We ran vdW-DF-cx on cubic zirconium(IV) oxide and found that its bulk modulus is 256 GPa. Experiment gives ZrO2 (cubic, Fm-3m) a bulk modulus of 239 GPa (film, nanostructure, nanocrystalline, 5-10 nm grains, stabilizer-free, derived from indentation, nanoindentation).
When ordered In0.125Al0.875N (space group P3m1, #156) (ε_biax = -2% in the (10-10) plane) is calculated with DFT (PBEsol), the volume is 10.8 Å³/atom.
When ordered PtGe0.375Si0.625 (space group Pm, #6) is calculated with PET-MAD-S 1.6 (machine-learned potential), the formation energy is -0.60 eV/atom.
When SrSnTi2Se6 (space group P4/mmm) (at 3 GPa) is calculated with DFT (PBE), the lattice constant a is 4.935 Å, the lattice constant c is 9.866 Å, the density is 5.362 g/cm³, the mean distance to the nearest neighbour is 2.667 Å, the shortest distance from Sr to its first shell of neighbours is 3.490 Å and the longest distance from Sr to its first shell of neighbours is 3.534 Å.
When platinum (Pt) is calculated with r2SCAN meta-GGA, the elastic constant C44 is 57.70 GPa, the Poisson's ratio (Hill average) is 0.411, the longitudinal speed of sound in a polycrystal is 4.022 km/s, the transverse speed of sound in a polycrystal is 1.565 km/s and the elastic Debye temperature is 212.6 K. Experiment gives it a C44 of 76.5 GPa (single crystal, 300 K), a Poisson's ratio of 0.38 (polycrystal, 295 K), a longitudinal speed of sound of 4080 m/s (fcc, 293 K), a transverse speed of sound of 1730 m/s, or 1.73 km/s (293 K) and a Debye temperature of 229 K.
We ran rSCAN on AlB2-type tantalum diboride and found that its volume is 9.1 Å³/atom. In experiments on it, the volume is 8.93 Å³/atom (diffraction).
When hafnium(IV) silicate (HfSiO4) (space group P2, #3) is calculated with HSE06 hybrid DFT, the calculated smallest direct gap is 6.438 eV.
When HFeO2 (space group Pmn2_1, #31) is calculated with TPSS, the density of states within about 0.2 eV of the Fermi level is 0.244 states/eV per atom, the spin polarisation near the Fermi level is -99.88 % and the largest spin moment on one atom is 0.917 μB. Experiment gives HFeO2 (α (goethite), Pnma) an ordered moment of 4 μB (for Fe).
When GaAl2P3 (space group P3m1, #156) is calculated with DFT (PBE), the mean electron effective mass is 0.41 m_e.
When MoSTe (space group R3m, #160) ((0001) biaxial strain, ε∥ = +3%, ε⊥ = 0) is calculated with PET-OMAD-S+D3(BJ) (machine-learned potential) (remark: without LO-TO splitting), the highest zone-center phonon frequency is 395 cm-1.
When TaNbCN (space group Cm, #8) is calculated with PET-OMAD-S (machine-learned potential), the volume is 11.0 Å³/atom.
When TaMo3 (space group P4/mmm) is calculated with DFT (PBEsol), the density is 12.28 g/cm³, the mean distance to the nearest neighbour is 2.731 Å, the lattice constant a is 3.163 Å, the lattice constant c is 6.334 Å and the mean distance from the Ta site to its 8 nearest neighbours is 2.761 Å.